DFT results

PBE gives Sm4GaSbS9 [Aea2] a volume per atom of 23 Å^3/atom. Measurements on Sm4GaSbS9 (Aea2) find a volume of 22.52 Å³/atom (293 K, diffraction).
r2SCAN predicts that lanthanum gold antimonide (LaAuSb2) [P4/nmm] has a volume per atom of 27 Å^3/atom. Experimentally, it has a volume of 25.66 Å³/atom (diffraction).
B3LYP predicts that Cr3Si-type Nb3Al has a volume per atom of 18 Å^3/atom.
HSE06 gives thortveitite-type Mn2P2O7 a volume per atom of 12 Å^3/atom. Experiment gives it a volume of 11.45 Å³/atom (diffraction).
BEEF-vdW gives B1 CsH a volume per atom of 35 Å^3/atom. Experiment gives it a volume of 32.40 Å³/atom (diffraction).
HSE06+D3 gives molybdenum sulfide (Mo2S3) [P21/m] a volume per atom of 16 Å^3/atom. In experiments on it, the volume is 16.48 Å³/atom (diffraction).
BEEF-vdW gives demicheleite-(Cl) (BiSCl) [Pnma] a volume per atom of 30 Å^3/atom. In the lab, BiSCl (Pnma) shows a volume of 25.79 Å³/atom (diffraction).
HSE06 predicts that 1T-TiTe2 has a volume per atom of 29 Å^3/atom. In experiments on it, the volume is 26.76 Å³/atom (diffraction).
BLYP gives lithium gallium oxide (LiGaO2) [Pna21] a volume per atom of 11 Å^3/atom. In the lab, LiGaO2 (Pna21) shows a volume of 10.75 Å³/atom (diffraction).
LDA gives olivine LiMgPO4 a volume per atom of 10 Å^3/atom. Experimentally, it has a volume of 10.05 Å³/atom (diffraction).
revPBE gives galaxite (MnAl2O4) a volume per atom of 10 Å^3/atom.
rVV10 predicts that Nb2CAs MAX phase [P63/mmc] has a volume per atom of 15 Å^3/atom.
OFR2 gives Th3Si2 [P4/mbm] a volume per atom of 25 Å^3/atom. In experiments on it, the volume is 25.50 Å³/atom (diffraction).
PBE gives potassium zinc tin selenide (K2ZnSn2Se6) [P4/ncc] a volume per atom of 32 Å^3/atom. In experiments on K2ZnSn2Se6 (P4/ncc), the volume is 29.55 Å³/atom (293 K, diffraction).
BEEF-vdW predicts that TiAu2 intermetallic [I4/mmm] has a volume per atom of 18 Å^3/atom. Measurements on it find a volume of 16.74 Å³/atom (diffraction).
vdW-DF-cx predicts that zinc-blende CuCl [F-43m] has a volume per atom of 19 Å^3/atom. When CuCl (F-43m) is measured, the volume is 19.90 Å³/atom (diffraction).